First-principles data

Formula  Space group  System  Theory  Remark  Result  measured
Cu3As  Pm-3m  -  r²SCAN  -  birefringence (ne − no) 0.000  -
AuIn3As2Te2  P-4m2  +4.5% shear strain between [110] and [001]  r²SCAN  -  strain energy 5.343 meV/atom; shear stress 1.234 GPa  -
ordered Sn0.5Ge0.5S2  Pc  -  GGA-PBEsol  -  orientationally averaged electronic relative permittivity εr,∞ 6.309; n∞ (orientational average) 2.512  -
CuBS2  P21  -  SCAN0  -  theoretical bandgap 2.66 eV  CuBS2 (I-42d): optical gap 3.61 eV (at an unstated temperature, by diffuse reflectance, on a powder)
Ti4C3  I4/mmm  -  PBEsol+DMFT  -  theoretical bandgap 0.00 eV  -
Ni3Pd  I4/mmm  with the lattice vectors of Pt3Pd  r²SCAN  -  electronic density of states near the Fermi level (within about 0.2 eV) 1.515 states/eV per atom; Fermi-surface average of vF 2.267 10⁵ m/s; spin polarization around the Fermi energy -80.52 %; maximum atom-resolved spin moment 0.999 Bohr magnetons  -
CuGaAl2  Cmcm  -  SevenNet-l3i5 (machine-learned potential)  without LO-TO splitting  highest optical phonon frequency at Γ 291 cm⁻¹  -
W3V  Cmmm  -  SevenNet-l3i5 (machine-learned potential)  -  wavenumber of the lowest-lying optical phonon at the Brillouin zone centre (negative if imaginary) 63.41 cm⁻¹  -